Computed values

crystal  space group  functional  result  experiment
PbSnO4  Cmmm  DFT-r2SCAN  ΔEf -1.4 eV atom⁻¹  -
La₃Te₄  I4̄3d  r²SCAN, Reuss's bound at 300 K  Reuss bulk modulus KR at 300 K (r2SCAN) 48.7 GPa  bulk modulus = 50 GPa (experimental value quoted in Table 1)